Calculated properties

| Formula | Space group | System | Functional | Result | expt. |
|---|---|---|---|---|---|
| Co2Ti3Si3 | No. 63 | - | DFT (PBE) | density of states within about 0.4 eV of the Fermi level 0.809 states/eV per atom | - |
| LiInO2 (lithium indate) | No. 141 | (1 0 0) surface, 6.5 Å thick layer | DFT (PBE) | electron affinity 3.63 eV | - |
| CrMo3N4 | No. 187 | - | r2SCAN meta-GGA | density of states within about 0.4 eV of the Fermi level 0.534 states/eV per atom | - |
| BaSi (barium monosilicide) | No. 63 | - | optB88-vdW | density of states within about 0.2 eV of the Fermi level 0.315 states/eV per atom | - |
| ZnCd2SeTe2 | No. 44 | (0 1 0) surface, 8.8 Å thick layer | PBE0@PBE | electron affinity 3.51 eV | - |
| γ-titanium monoaluminide | No. 123 | Si replacing Al, 1/16 substitution | DFT (PBEsol) | lattice constant a 2.790 Å; lattice constant c 4.019 Å; mean distance from the doped site to its 12 nearest neighbours 2.771 Å; change in volume per atom -0.837 % | - |
| body-centered cubic molybdenum | - | - | DFT (PBEsol) | volume 15.3 Å³/atom | volume = 15.57 Å³/atom (diffraction) |
| InC | No. 194 | (0001) surface, 10.0 Å thick layer | revPBE+D3(BJ) | work function 4.09 eV | - |